Task: estimate the DFT-PBEsol result for WC-type NbN (P6̄m2, No. 187) (under +1.5% shear between [112̄0] and [11̄00]) (remark: without LO-TO splitting).
Answer: highest-frequency Γ mode without LO–TO splitting 547 cm-1

Task: estimate the DFT-r2SCAN result for Hf2SnTiO8 (Cmm2).
Answer: lattice constant a 6.726 Å, lattice constant b 6.744 Å, length of lattice vector c 6.299 Å, crystal density 7.573 g/cc and average distance from each atom to its closest neighbor 2.014 Å

Task: estimate the PET-OMAD-S (machine-learned potential) result for BaSrAuBi (F4̄3m, No. 216).
Answer: longitudinal wave velocity of the polycrystalline aggregate 2.676 km/s, polycrystalline shear wave velocity 1.435 km/s and Debye temperature from elastic constants 149.5 K

Q: What does DFT-r2SCAN give for Ba3Y (P4/mmm)?
A: The V/N is 54 Å³ per atom.

Task: estimate the r2SCAN+D3(BJ) result for CsRb₂TaTe₄ (I4̄2m, No. 121).
Answer: lowest optical-branch frequency at the BZ center (negative for an imaginary mode) 34.20 cm-1, average high-frequency dielectric constant 4.536 and long-wavelength refractive index n∞ averaged over polarisation directions 2.130

Q: What does r2SCAN+rVV10 give for Cu2TeBr6 (R-3)?
A: The V/N is 28 Å³ per atom.

Q: What does B3PW91 give for rocksalt BaTe (Fm3̄m, No. 225) (at 2 GPa)?
A: The calculated Eg is 2.3 eV.

Task: estimate the PET-OMAD-S (machine-learned potential) result for orthorhombic InS (Pnnm, No. 58).
Answer: formation energy per atom -0.5 eV/atom
Experiment gives it a formation enthalpy of -138.1 kJ/mol (298.15 K).

Q: What does DFT-HSE06 give for Nb₂V₃Fe (R3̄m, No. 166) (under biaxial strain of +3% in the (0001) plane) (remark: without LO-TO splitting)?
A: The highest-frequency Γ mode without LO–TO splitting is 405 cm-1.

Q: What does GW (G0W0@HSE06) give for Al5AsSb4 (I-4) (at 1 GPa)?
A: The calculated min. direct gap is 2.340 eV.

Task: estimate the HSEsol+SOC result for AuIn (P6₃/mmc, No. 194).
Answer: calculated Eg 0.0 eV
When AuIn (phase not stated) is measured, the band gap is 0 eV (a metal, no gap).

Q: What does PET-MAD-S 1.6 (machine-learned potential) give for IrCu₈ (I4/mmm, No. 139) (+0.75% uniaxial deformation along [110]) (remark: without LO-TO splitting)?
A: The highest-frequency Γ mode without LO–TO splitting is 230 cm-1.

Task: estimate the PET-OMAD-S (machine-learned potential) result for AlRu (P4/mmm, No. 123).
Answer: V/N 13 Å³ per atom
Experiment gives AlRu (Pm-3m) a volume of 13.39 Å³/atom (diffraction).

Q: What does DFT-PBEsol give for W2Ti2CuAl3 (P4mm)?
A: The lowest optical-branch frequency at the BZ center (negative for an imaginary mode) is 96.70 cm-1.

Q: What does DFT-PBEsol give for Sr₃CaCl₈ (Pm3̄m, No. 221)?
A: The longitudinal wave velocity of the polycrystalline aggregate is 4.387 km/s, the polycrystalline shear wave velocity is 2.162 km/s and the Debye temperature from elastic constants is 241.7 K.

Task: estimate the PBEsol+DMFT result for ilmenite-type ZnTiO₃ (R3̄, No. 148).
Answer: largest persistent d-electron local moment in the paramagnet 0.054 Bohr magnetons and maximum equal-time d-shell moment 1.172 Bohr magnetons